Simulation summary

## Y2BiSbSe6 [Pm]
LDA results
electron band mass: 0.59 m_e

## Ca3LaFe4C4 [I4mm], -1% biaxial strain in the (100) plane
GGA-PBEsol results
softest optical mode frequency at q = 0 (negative if unstable): 92.65 1/cm

## ordered Mg0.5Zn0.5Se [R-3m], -3.6% biaxial strain in the (10-10) plane, other dimensions held
r²SCAN results
mean nearest-neighbor separation: 2.600 Å
minimum first-shell coordination distance d_min of Zn: 2.583 Å
maximum distance from Zn to its first-shell neighbors: 2.664 Å

## Ga2SbS4 [I4/m], +0.8% biaxial strain in the (001) plane
LAK results
remark: doubtful: a missing or small moment may come from starting with too little spin, or none
near-Fermi-level density of states (DOS, window half-width ≈ 0.2 eV): 0.676 states/eV per atom

## AgAu3Al4 [I4mm]
GGA-PBEsol results
theoretical E_g: 0.00 eV

## ZnSnP2 [P-4m2]
r²SCAN results
volume per atom: 22.6 Å³/atom

## infinite-layer SrCuO2, +0.8% biaxial strain in the (001) plane
PBEsol+DMFT results
largest long-lived d-shell local moment in the paramagnetic state: 0.163 Bohr magnetons
instantaneous d-shell moment (maximum over sites): 0.745 Bohr magnetons
quasiparticle mass enhancement 1/Z: 1.583

## LiNbO3-type ZnTiO3 [R3c]
PET-OMAD-S+D3(BJ) (machine-learned potential) results
volume per atom: 10.0 Å³/atom

## ordered In0.25Al0.75Sb [Pmm2], -1.6% uniaxial strain along [100]
LDA results
volume per atom: 29.7 Å³/atom

## WZ InP, +3% shear strain between [11-20] and [0001]
PET-OMAD-S (machine-learned potential) results
remark: without LO-TO splitting
top zone-centre optical mode: 322 1/cm
experimental value: unstrained InP (zinc blende (B3), F-43m): highest zone-centre phonon = 306.9 cm⁻¹ (confocal micro-Raman)

## PtCu2Al [F-43m]
LDA (VWN) results
theoretical E_g: 0.00 eV

## arsenopyrite-type FeAsTe, -3% uniaxial strain along [010], other dimensions held
HSE results
mean nearest-neighbor separation: 2.365 Å
minimum first-shell coordination distance d_min of Te: 2.504 Å
maximum distance from Te to its first-shell neighbors: 2.641 Å